Simulation summary

GePbCSn (space group P3m1) by WC => density of states within about 0.2 eV of the Fermi energy 0.294 states/eV per atom
rocksalt ZrN (space group Fm-3m) by GGA-PBE => density of states within about 0.2 eV of the Fermi energy 0.328 states/eV per atom, average band velocity magnitude at E_F 10.30 10⁵ m/s
ZrTiSi2 (space group Pmmm), at 4 GPa by LDA (VWN) => density of states within about 0.2 eV of the Fermi energy 0.505 states/eV per atom, average band velocity magnitude at E_F 4.794 10⁵ m/s
fcc Ir by PW91 => density of states within about 0.2 eV of the Fermi energy 0.900 states/eV per atom, average band velocity magnitude at E_F 8.006 10⁵ m/s
PVO4 (space group Cmmm) by r²SCAN (remark: not the ground state) => density of states within about 0.2 eV of the Fermi energy 0.180 states/eV per atom, spin polarization around the Fermi energy 84.66 %, highest spin moment of any atom 1.466 μB [experiment: PVO4 (Cmcm): ordered moment 0.8 μB (for V, 2 K, neutron powder diffraction)]
Mn6SnGe (space group P4/mmm) by GGA-PBE (remark: not the ground state) => density of states within about 0.2 eV of the Fermi energy 1.071 states/eV per atom, spin polarization around the Fermi energy -4.12 %, highest spin moment of any atom 2.170 μB
CoAgSi2 (space group Pmn21), lattice parameters set to CoCuSi2 values by GGA-PBEsol => density of states within about 0.2 eV of the Fermi energy 0.337 states/eV per atom
Sr2AlBiO6 (space group P4/mmm) by GGA-PBEsol (remark: doubtful) => density of states within about 0.2 eV of the Fermi energy 0.055 states/eV per atom